DFT results

formula & symmetry & system & functional & remark & result & observed \\
\hline
SnGeSi & P3m1 & uniaxial strain ∥ [0001]: +2.4%, transverse dimensions constant & GFN1-xTB (tight binding) & - & energy relative to the unstrained structure 5.375 meV per atom; uniaxial tensile stress (negative in compression) 2.707 GPa & - \\
ordered Mg₁.₅Cd₀.₅NiTe₃ & Pm & - & SevenNet-l3i5 (machine-learned potential) & - & K0 37 GPa & - \\
GeSi₂N₄ & Imma & - & DFT-PBEsol & - & a 5.584 Å; cell parameter along the b axis 5.604 Å; unit-cell parameter c 7.915 Å; ρ 4.956 g/cm^3; ⟨dNN⟩ 1.827 Å; minimum first-shell coordination distance d_min of Ge 1.958 Å & - \\
PdIn & R3̄m & - & SevenNet-0 (machine-learned potential) & - & volume per atom 18.9 A^3/atom & - \\
InSb & P4/mmm & - & DFT-PBEsol & - & volume per atom 27.8 A^3/atom & InSb (F-43m): volume = 33.98 Å³/atom (diffraction) \\
TiV₂NbO₈ & Cmmm & under biaxial strain of +2.4% in the (100) plane & DFT (LDA) & - & net magnetic moment μ 0.25 μB per atom & - \\
Y₂InN₃ & P3̄m1 & - & DFT-PBE & - & volume per atom 14.1 A^3/atom & - \\
ZrHfO4 & P21/c & -0.75% uniaxial strain along [001] & MACE-MPA-0+D3(BJ) (machine-learned potential) & - & lowest zone-center optical phonon frequency (negative if imaginary) 84.87 1/cm & - \\
ScPb₂TaO₆ & P4/mmm & - & SevenNet-0 (machine-learned potential) & - & enthalpy of formation -2.36 eV atom⁻¹ & - \\
vacancy-ordered double perovskite Rb2SnBr6 & Fm-3m & +1% biaxial strain in the (110) plane & DFT-PBE & - & energy relative to the unstrained structure 0.308 meV per atom; average of the two in-plane principal stresses (tension taken as positive) 0.170 GPa & - \\
TlAlF₄ & I4/mcm & - & DFT-PBEsol & - & hole effective mass (harmonic mean over directions) 1.302 m0 & - \\
Hf₂TiO₆ & Immm & at 4 GPa & DFT-PBEsol & - & a 3.509 Å; cell parameter along the b axis 4.938 Å; unit-cell parameter c 10.42 Å; ρ 9.215 g/cm^3; ⟨dNN⟩ 2.102 Å; minimum first-shell coordination distance d_min of Ti 2.080 Å & - \\
Pb4SnSeTe4 & Imm2 & +1.2% uniaxial strain along [001] & GFN1-xTB (tight binding) & - & volume per atom 28.3 A^3/atom & - \\
InGaN2 & P-4m2 & - & r2SCAN+rVV10 & - & theoretical Eg^dir 0.481 eV & In0.5Ga0.5N (alloy, wurtzite, P63mc): band gap = 1.75 eV (film, 295 K, optical absorption) \\
Bi2Sb2S3Se3 & R3m & +1% uniaxial strain along [1-100] & PBE+D3(BJ) & - & hole effective mass (harmonic mean over directions) 0.373 m0; energy relative to the unstrained structure 0.516 meV per atom; uniaxial tensile stress (negative in compression) 0.655 GPa & - \\
LiCrGeO₄ & Pnma & - & DFT-r2SCAN & - & theoretical E_CBM − E_VBM over the mesh k-points only (may exceed the true Eg, taken as 0 if below 0.1 eV) 2.18 eV & - \\
Ga4Al3P7 & R3m & R3m order with 43% unlike pairs & DFT-PBE & - & ρ 3.279 g/cm^3; ⟨dNN⟩ 2.382 Å; a 3.893 Å; unit-cell parameter c 66.74 Å & - \\
FeNiSi₄ & P4/mmm & - & LAK & - & density of states within about 0.2 eV of the Fermi energy 0.371 states/eV per atom & - \\
LuScTa₂O₈ & P2 & - & DFT-PBE & - & minimum first-shell coordination distance d_min of Lu 2.183 Å; maximum distance from Lu to its first-shell neighbors 2.299 Å & - \\
Zn₆SeTe₅ & P3m1 & uniaxial strain ∥ [11̄00]: +2%, transverse dimensions constant & DFT-PBE & - & theoretical Eg^dir 0.706 eV & - \\
ordered Sr₀.₅Ca₀.₅HfO₃ & P4/mmm & - & HSE06@PBE & - & theoretical Eg^dir 5.893 eV & - \\
Cr₂Te₃ & R3̄ & - & DFT (LDA) & - & density of states within about 0.2 eV of the Fermi energy 0.329 states/eV per atom; spin polarization near EF 45.64 %; maximum site-projected spin moment 3.165 μB & Cr2Te3 (P-31c): ordered moment = 2.1 μB (for Cr, neutron diffraction) \\
YGe2TaO8 & I-4m2 & - & MACE-MPA-0 (machine-learned potential) & - & lowest zone-center optical phonon frequency (negative if imaginary) 98.10 1/cm & - \\
cubic perovskite SrTiO₃ & - & under biaxial strain of +1.6% in the (110) plane & rigid-ion Morse (force field) & - & lowest zone-center optical phonon frequency (negative if imaginary) 151.6 1/cm & - \\
SrNbO₃ & P4/mbm & - & DFT (LDA) & - & volume per atom 12.6 A^3/atom & SrNbO3 (Pnma): volume = 13.07 Å³/atom (diffraction) \\
delta-MoN & P6₃mc & +1.6% (0001) biaxial strain, out-of-plane dimension fixed & PET-OMat-S (machine-learned potential) & - & energy relative to the unstrained structure 10.26 meV per atom; average of the two in-plane principal stresses (tension taken as positive) 9.792 GPa & - \\
AgCu2CrO4 & C2/c & - & DFT-r2SCAN & - & net magnetic moment μ 0.12 μB per atom & - \\
MnPS₃ & C2/m & - & DFT (LDA) & - & theoretical Eg^dir 0.864 eV & band gap = 3.0 eV \\
CaH2O2 & - & sheet & PBEsol+D3(BJ) & - & hole effective mass (harmonic mean over directions) 1.206 m0 & - \\
ordered Ta₃Ge₀.₅Si₀.₅ & Pm3̄ & - & DFT-r2SCAN & - & enthalpy of formation -0.24 eV atom⁻¹ & - \\
PtRu₂ & I4/mmm & - & DFT-PBE & - & ρ 15.27 g/cm^3; ⟨dNN⟩ 2.642 Å; a 2.721 Å; unit-cell parameter c 11.67 Å; average of the 12 shortest interatomic distances from the Ru site 2.709 Å & - \\
ScSbSe₂Te & - & 2D slab, ε_biax = +0.5% in plane & DFT-PBE & doubtful & ionization potential 6.05 eV & - \\